Simulation summary

formula, symmetry, case, functional, remark, highest optical phonon frequency at Γ [cm⁻¹], measured
Rb2K2CdSb2, R-3m, -, PBEsol, without LO-TO splitting, 216, -
GaAuBi2 intermetallic, R3m, under an applied pressure of 1.5 GPa, PET-MAD-S 1.6 (machine-learned potential), without LO-TO splitting, 184, -
SrAlGaB2O7, R3, (0001) plane strained biaxially by -1.5%, PBEsol, without LO-TO splitting, 1286, -
ZrNbAl4 intermetallic, F-43m, -, optB86b-vdW, without LO-TO splitting, 515, -
In3Al2P3Sb2, R3m, -, r²SCAN, without LO-TO splitting, 428, -
HfPb2GeO8, Imm2, -, PBEsol, without LO-TO splitting, 727, -
TaPt6Al intermetallic, P4/mmm, -, HSE06, without LO-TO splitting, 238, -
Pd5Sn7 intermetallic, I4mm, -1.5% [100] uniaxial strain, PBEsol, without LO-TO splitting, 203, -
Ta2WRu, Fm-3m, -, SevenNet-0 (machine-learned potential), without LO-TO splitting, 101, -
Cs2CaCdBi2 intermetallic, P-4m2, -, N12, without LO-TO splitting, 173, -
AgAlC4P2N2, Cmm2, -, PBEsol, without LO-TO splitting, 2231, -
2H-SiC, P63mc, under +2.25% shear between [11-20] and [1-100], PBEsol, without LO-TO splitting, 826, "unstrained SiC (3-layer polytype, F-43m): highest zone-centre phonon = 795 cm⁻¹ (Raman)"
Zn3GaAlSe6 (zinc gallium aluminum selenide), R3m, -, PBEsol, without LO-TO splitting, 345, -
NaZnAsO4, I-4, -, PBEsol, without LO-TO splitting, 806, -
Ba3Sc2ZrO9 (barium scandium zirconium oxide), P-3m1, -, PBEsol, without LO-TO splitting, 708, -
HfVSi2C4, P3m1, -, PBEsol, without LO-TO splitting, 874, -